Simulation summary

| compound | space group | system | functional | remark | result | expt. |
|---|---|---|---|---|---|---|
| NbIr | P2$_{1}$/m, No. 11 | - | r2SCAN meta-GGA | - | atomic volume 16 A^3/atom | NbIr (P4/mmm): volume 15.66 Å³/atom (diffraction) |
| K$_{2}$ZrH$_{6}$ | P-62m, No. 189 | - | DFT (PBEsol) | - | frequency of the lowest Γ-point optical mode (negative values denote imaginary frequencies) 82.96 1/cm; mean electronic dielectric constant ε$_{∞}$ 3.933; direction-averaged n(0) 1.983; signed birefringence (n$_{ε}$ − n$_{ω}$) 0.216 | - |
| Ba$_{2}$PCl | R-3m, No. 166 | - | DFT (PBEsol) | - | polycrystalline shear modulus in the Voigt-Reuss-Hill approximation 17.20 GPa; Young's modulus (Voigt–Reuss–Hill average) 43.52 GPa; C$_{11}$ 60.14 GPa; C$_{12}$ 19.86 GPa; C$_{13}$ 21.35 GPa | - |
| Y$_{2}$SSeH$_{2}$ | P-3m1, No. 164 | - | vdW-DF3-opt2 | - | computed electronic band gap 2.0 eV | - |
| HfZrSi | P4/nmm, No. 129 | - | N12 | without LO-TO splitting | highest Γ-point phonon frequency 353 1/cm | - |
| wurtzite cadmium sulfide | P6$_{3}$mc, No. 186 | +2% uniaxial strain along [0001] | HLE17 | - | computed electronic band gap 2.2 eV | unstrained CdS (wurtzite, P63mc): band gap 2.41 eV (direct) |
| AlB3N3P | R3m | - | HSE06 hybrid DFT | - | ΔE$_{f}$ -0.7 eV/atom | - |
| Ga$_{3}$P$_{2}$As | P3m1, No. 156 | +3% biaxial strain in the (0001) plane | PBEsol+D3(BJ) | - | computed E$_{g}$^dir 0.786 eV | - |
| MgPt$_{2}$ | P-62m, No. 189 | - | DFT (PBEsol) | - | phonon-limited basal-plane resistivity at 300 K 6.899 μΩ-cm; ρ$_{ph}$(300 K) along c 11.04 μΩ-cm; λ 0.197; conduction-electron mean free path at 300 K 14.78 nm | - |
| W$_{7}$Cu | C2/m, No. 12 | on the lattice of W7Ag | r2SCAN meta-GGA | - | average nearest-neighbour interatomic distance 2.729 angstrom; average distance from the Cu site to its 14 nearest neighbors 2.931 angstrom | - |
| sodium bismuth sulfide (NaBiS$_{2}$) | R3m, No. 160 | - | DFT (PBEsol) | - | direction-averaged n(0) 2.921 | - |
| HfNb$_{5}$ | Cmmm, No. 65 | at 7.5 GPa | HISS | - | computed electronic band gap 0.0 eV | - |
| Ga$_{2}$Se$_{2}$Te | I4$_{1}$md, No. 109 | - | DFT-LDA | - | frequency of the lowest Γ-point optical mode (negative values denote imaginary frequencies) 41.67 1/cm | - |
| Ag2CuRu | P4mm | - | HSE06 hybrid DFT | - | computed electronic band gap 0.0 eV | - |
| VMoP$_{2}$ | Pmm2, No. 25 | 3 + 3 superlattice | r2SCAN meta-GGA | - | crystallographic density D$_{x}$ 6.261 g/cm3; average nearest-neighbour interatomic distance 2.406 angstrom; length of lattice vector a 3.151 angstrom; unit cell dimension b 9.547 angstrom; lattice constant c 5.523 angstrom; average distance from Mo to its 6 nearest neighbors 2.447 angstrom | - |
| RbPtO$_{6}$I | P312, No. 149 | -0.8% biaxial strain in the (11-20) plane | r2SCAN meta-GGA | - | length of lattice vector a 5.164 angstrom; lattice constant c 6.357 angstrom; crystallographic density D$_{x}$ 5.656 g/cm3; average nearest-neighbour interatomic distance 2.025 angstrom; shortest Rb–neighbor distance in the first coordination shell 2.845 angstrom; longest center-to-vertex distance in the Rb coordination polyhedron 2.849 angstrom | - |
| Cs$_{2}$RuClBr$_{5}$ | I4mm, No. 107 | - | HSE06 hybrid DFT | - | highest spin magnetic moment among all atomic sites 1.557 Bohr magnetons | - |
| In$_{2}$GaAsP$_{2}$ | I-4m2, No. 119 | - | DFT (PBEsol) | - | frequency of the lowest Γ-point optical mode (negative values denote imaginary frequencies) 52.61 1/cm | - |
| Ca$_{2}$Cu$_{2}$Ga | C2/m, No. 12 | - | r2SCAN+D4+SOC | - | density of states within about 0.4 eV of the Fermi energy 0.471 states/eV per atom | - |
| Si$_{2}$CN$_{4}$ | Aea2, No. 41 | +2.4% uniaxial strain along [100] | PET-MAD-S 1.6 (machine-learned potential) | without LO-TO splitting | highest Γ-point phonon frequency 2265 1/cm | - |
| L12-ordered Ni$_{3}$Co | - | +2.4% biaxial strain in the (001) plane | SOGGA | - | frequency of the lowest Γ-point optical mode (negative values denote imaginary frequencies) 182.6 1/cm | - |
| Gd$_{3}$AlC | Pm-3m, No. 221 | -3.6% biaxial strain in the (001) plane | HSE06 hybrid DFT | - | frequency of the lowest Γ-point optical mode (negative values denote imaginary frequencies) -222.3 1/cm | - |
| Si$_{4}$Ge$_{3}$Sn | Cm, No. 8 | -1% biaxial strain in the (001) plane | SCAN+rVV10 | - | computed electronic band gap 0.0 eV | - |
| Zn$_{2}$Mg$_{2}$SeTe$_{3}$ | R3m, No. 160 | +2% uniaxial strain along [11-20] | evGW@r2SCAN | - | computed E$_{g}$^dir 3.003 eV | - |
| β-zirconium monosilicide | Cmcm, No. 63 | - | WC | - | atomic volume 17 A^3/atom | volume 17.49 Å³/atom (diffraction) |
| cristobalite-type PNO | I2$_{1}$2$_{1}$2$_{1}$, No. 24 | -1.6% uniaxial strain along [100] | RS-DDH | - | computed electronic band gap 8.1 eV | - |
| ScNbGa | P4/nmm, No. 129 | - | MACE-MPA-0 (machine-learned potential) | without LO-TO splitting | highest Γ-point phonon frequency 212 1/cm | - |
| In$_{3}$AlP$_{3}$As | Amm2, No. 38 | - | HISS+SOC | - | atomic volume 24 A^3/atom | - |
| RbYSSe | R3m, No. 160 | - | revPBE0 | - | computed E$_{g}$^dir 4.542 eV | - |
| AgCuCdSiSe$_{4}$ | I-4, No. 82 | - | r2SCAN meta-GGA | without LO-TO splitting | highest Γ-point phonon frequency 400 1/cm | - |
| RbYSnBr$_{6}$ | P312, No. 149 | - | DFT-LDA | doubtful | hole effective mass (harmonic mean over directions) 4.077 m0 | - |
| Mo$_{2}$RhIr | Pmmm, No. 47 | - | PET-MAD-S 1.6 (machine-learned potential) | - | atomic volume 15 A^3/atom | - |